| compound | symmetry | case | method | remark | result | observed |
|---|---|---|---|---|---|---|
| α-Ta2C | - | +3% uniaxial deformation along [0001] | r²SCAN | doubtful | mean Fermi velocity 4.256 10⁵ m/s | - |
| C | Fd-3m | +2% biaxial strain in the (001) plane | GGA-PBEsol | doubtful | energy relative to the unstrained cell 15.56 meV/atom | - |
| B3 AlAs | - | at a pressure of 1 GPa | GGA-PBEsol | - | electron effective mass 0.31 electron masses | AlAs (F-43m) at ambient pressure: electron mass 0.71 m_e (low temperature) |
| mercury zinc phosphide HgZnP | F-43m, No. 216 | - | AM05 | - | density of states within about 0.2 eV of the Fermi level 0.562 states/eV per atom; mean Fermi velocity 6.994 10⁵ m/s | - |
| LiPt7 intermetallic | Fm-3m, No. 225 | - | GGA-PBEsol | - | volume 14.6 Å³ per atom | volume 14.41 Å³/atom (diffraction) |
| YScAl2N4 | P4mm | - | GGA-PBEsol | - | volume 10.9 Å³ per atom | - |
| zinc-blende ZnO | - | - | GGA-PBE | - | hole mass (harmonic mean over directions) 0.350 m_e | ZnO (P63mc): hole mass 0.59 m_e (overall value) |
| anti-CdI2-type Ag2F | - | +2% uniaxial deformation along [1-100] | GGA-PBEsol | - | lattice constant a 2.983 Å; lattice constant c 5.715 Å; density 8.978 g/cm³; mean distance to the nearest neighbour 2.454 Å; shortest distance from F to its first shell of neighbours 2.454 Å; longest distance from F to its first shell of neighbours 2.460 Å | unstrained Ag2F (P-3m1): density 8.57 g/cm³; unstrained Ag2F (hexagonal, CdI2 type, P-3m1): a = 2.996, c = 5.691 Å (X-ray powder diffraction) |
| zirconium silicide ZrSi | Pnma, No. 62 | fixed TiSi cell | LDA | - | density of states within about 0.2 eV of the Fermi level 0.222 states/eV per atom | - |
| tr3-CaSi2 | - | +1.2% uniaxial deformation along [1-100] | LDA | - | density of states within about 0.2 eV of the Fermi level 0.249 states/eV per atom; mean Fermi velocity 4.116 10⁵ m/s | - |
| strontium zinc nitride Sr2ZnN2 | I4/mmm, No. 139 | - | GGA-PBE | - | electron effective mass 0.35 electron masses | - |
| rock-salt ScSe | Fm-3m, No. 225 | - | PBE+SOC | - | density of states within about 0.2 eV of the Fermi level 0.642 states/eV per atom; mean Fermi velocity 6.205 10⁵ m/s | - |
| CsCl-type RuGa | - | - | GGA-PBEsol | - | density 10.61 g/cm³; mean distance to the nearest neighbour 2.590 Å; lattice constant a 2.990 Å; mean distance from the Ga site to its 8 nearest neighbours 2.590 Å | a = 3.01 Å (CsCl type) |
| antifluorite Na2S | Fm-3m, No. 225 | at a pressure of 8 GPa | GGA-PBEsol | doubtful | hole mass (harmonic mean over directions) 0.950 m_e | - |
| delafossite CuGaO2 | R-3m | - | GGA-PBEsol | - | bulk modulus 167 GPa | bulk modulus 202 GPa (delafossite, powder) |
| Mg8Si3Ge | Pm-3m, No. 221 | - | GGA-PBEsol | - | density 2.298 g/cm³; mean distance to the nearest neighbour 2.740 Å; lattice constant a 6.332 Å; mean distance from Si to its 8 nearest neighbours 2.740 Å; mean distance from Ge to its 8 nearest neighbours 2.749 Å | - |